First-principles data

elpasolite cesium sodium yttrium fluoride in Fm-3m was studied in r2SCAN meta-GGA, where its computed widest gap near the Fermi level equals 8.103 eV and its computed gap between filled and empty levels equals 8.103 eV. H4CoO2Cl2 in C2/m was studied in HSE06 hybrid DFT, where its computed widest gap near the Fermi level equals 4.461 eV, its computed gap between filled and empty levels equals 4.461 eV and its largest spin moment on one atom equals 2.707 μB. Experiment gives H4CoO2Cl2 (C2/m) an ordered moment of 3.3 μB (for Co). The point defect Cl_Br in antimony sulfobromide (SbSBr) in Pnma (sublattice concentration 1/8) was studied in HSE06@PBE, where its computed widest gap near the Fermi level equals 2.357 eV and its computed gap between filled and empty levels equals 2.357 eV. Measurements on undoped SbSBr (Pnma) find a band gap of 2.2 eV. The point defect Te_S (q = 0) (site 2 of 2) in Pb4S2SeTe in R3m (32 atoms per supercell) was studied in DFT (PBE), where its computed widest gap near the Fermi level equals 0.488 eV and its computed gap between filled and empty levels equals 0.488 eV.